the In2Sb2S (11-26) surface in R-3m, no. 166 was studied in r2SCAN+rVV10 (remark: perhaps lowered by a distortion), where its surface formation energy equals 0.26 J/m².

Within r2SCAN, at 300 K with vibrations, RbRaAs in F-43m, no. 216 is found to have a vibrationally corrected r²SCAN volume at 300 K of 44.97 A^3/atom.

Within DFT (r2SCAN), SrCaPd2O5 in P21212, no. 18 is found to have an atomic volume of 14.3 A^3/atom.

Within DFT (r2SCAN), Hf5Nb3 in Pmmn is found to have a ρ_calc of 11.75 g/cc, a formation energy ΔEcp relative to the most competing phases of 41 meV atom⁻¹, a cohesive energy (E_coh) of 6.35 eV atom⁻¹ and a total DOS at the Fermi energy of 1.12 per eV per atom.

Sc2HfSi in P42/n, no. 86 was studied in DFT (r2SCAN), where its heat of formation equals -0.48 eV atom⁻¹.

Within r2SCAN+rVV10, CuHgPCl in C2/m is found to have an atomic volume of 27.4 A^3/atom.

Within r2SCAN+D4, bismuth zinc titanate in P3, no. 143 is found to have a ρ_calc of 7.24 g/cc and a formation energy ΔEcp relative to the most competing phases of 136 meV atom⁻¹.

Within DFT (r2SCAN), Sr2MoO5 in Pna21, no. 33 is found to have a heat of formation of -2.83 eV atom⁻¹.

Within DFT (r2SCAN), LaTaCuSi in C2/m, no. 12 is found to have an atomic volume of 20.6 A^3/atom.

Within r2SCAN+rVV10, LaSbS in P21/m, no. 11 is found to have a ρ_calc of 6.17 g/cc, a cohesive energy (E_coh) of 5.22 eV atom⁻¹ and a total DOS at the Fermi energy of 0.038 per eV per atom.

Within hybrid DFT (HSE06), Ru2TeO6 in P42/mnm, no. 136 is found to have a computed band gap Eg of 1.37 eV.

Within hybrid DFT (HSE06), Na2Li2AgCl5 in Immm, no. 71 is found to have a computed minimum direct energy gap of 4.88 eV.

boric oxide in Cc, no. 9 was studied in hybrid DFT (HSE06), where its computed minimum direct energy gap equals 8.75 eV.

Cu3Mo2O10 in P21/c, no. 14 was studied in r2SCAN+U (remark: not an altermagnet, but too close in energy to one to be ranked), where its maximum spin polarization of the current over all directions equals 0.00 %, its maximum altermagnetic spin splitting equals 0.00 eV and its mean altermagnetic band splitting equals 0.000 eV.

Within r2SCAN+rVV10, Rh2Si2Se in P21 is found to have an atomic volume of 17.4 A^3/atom.

Within DFT (r2SCAN), Ti5Ni8Al3 in Pm-3m, no. 221 is found to have a heat of formation of -0.54 eV atom⁻¹.

LiFeTe2 in P-3m1, no. 164 (double counting: fixed, bands: pbesol, kelvin: 600) was studied in PBEsol+DMFT at 600 K with a fixed double counting, where its percentage of magnetic-ion-derived states at the poorer edge of the DMFT gap Eg, reported as 0 if Eg is zero or set by a wide band equals 0.00 % and its average long-lived magnetic moment of the Fe atoms from DMFT equals 2.62 μ_B.

Li15Mn4O(PO4)3P4 in P2, no. 3 was studied in hybrid DFT (HSE06), where its computed minimum direct energy gap equals 2.27 eV, its ρ_calc equals 2.58 g/cc and its formation energy ΔEcp relative to the most competing phases equals 57 meV atom⁻¹.

Within r2SCAN with spin-orbit coupling, self-consistent, Fe6C in P-3m1 is found to have a magnetic anisotropy energy density K calculated self-consistently with r²SCAN of 1.97 MJ/m³ and a self-consistent r2SCAN magnetic anisotropy energy per magnetic atom of 0.159 meV.

Zn2S3 in Pmn21 was studied in r2SCAN+rVV10, where its heat of formation equals -0.76 eV atom⁻¹.

Within DFT (r2SCAN), Mo5Si2 in Pmmm, no. 47 is found to have a net magnetization of 0.00 Bohr magnetons per atom.

Within DFT (r2SCAN), VCu in Cmme, no. 67 is found to have a net magnetization of 0.00 Bohr magnetons per atom.

Within hybrid DFT (HSE06), orthorhombic zinc germanium dinitride is found to have an atomic volume of 11.4 A^3/atom. In the lab, ZnGeN2 (Pna21) shows a volume of 11.40 Å³/atom (diffraction).

Within DFT (r2SCAN), Ca3FeO5 in P63/mmc, no. 194 is found to have a net magnetic moment per magnetic atom with unconstrained spin directions of 0.00 μ_B.

Ba3Sb2P4 in P-1, no. 2 was studied in PET-MAD, harmonic, on a structure that the potential relaxed and DFT didn't, where its minimum optical mode frequency at Γ from a machine-learning force field (MLFF, imaginary modes negative) equals -18 cm-1, its MLIP highest zone-center phonon frequency without the non-analytical correction equals 408 cm-1, its lowest cell-doubling zone-boundary phonon frequency (MLIP, imaginary modes shown as negative) equals -24 cm-1, its MLIP minimum phonon frequency ω_min (negative if imaginary, otherwise 0) equals -24 cm-1 and its highest phonon wavenumber calculated with a machine-learning force field equals 409 cm-1.

Y3BiO6 in R-3m, no. 166 was studied in r2SCAN+rVV10, where its net magnetization equals 0.00 Bohr magnetons per atom.

Within r2SCAN+rVV10, AgPtSe2 in I41/amd, no. 141 is found to have a ρ_calc of 9.80 g/cc, a formation energy ΔEcp relative to the most competing phases of 159 meV atom⁻¹, a cohesive energy (E_coh) of 3.85 eV atom⁻¹ and a total DOS at the Fermi energy of 0.35 per eV per atom.

Y3RuSb6 in Pmmn, no. 59 was studied in r2SCAN+rVV10, where its computed band gap Eg equals 0.00 eV.

allabogdanite (diiron phosphide) was studied in DFT (r2SCAN), where its highest magnetic moment on any atom equals 2.72 μ_B, its μ0M equals 1.07 T, its magnitude of the spin polarization at the Fermi level equals 50 % and its energetic preference for ferromagnetism over the lowest-lying alternative ordering equals 125 meV per magnetic atom. As measured, Fe2P (P-62m) has an ordered moment of 0.92 μB (single crystal, for Fe, 77 K, polarized neutron diffraction at liquid-nitrogen temperature). As measured, Fe2P (hexagonal, P-62m) has a saturation moment per atom of 0.98 μB.

Co4Zn in R-3m, no. 166 was studied in DFT (r2SCAN), where its B0 equals 190 GPa.

Within DFT (r2SCAN), LaRhB in Amm2, no. 38 is found to have an atomic volume of 17.9 A^3/atom.

ZrZnBi2 in I4/mmm, no. 139 was studied in r2SCAN+rVV10, where its ρ_calc equals 9.43 g/cc, its formation energy ΔEcp relative to the most competing phases equals 123 meV atom⁻¹, its cohesive energy (E_coh) equals 3.38 eV atom⁻¹ and its total DOS at the Fermi energy equals 0.43 per eV per atom.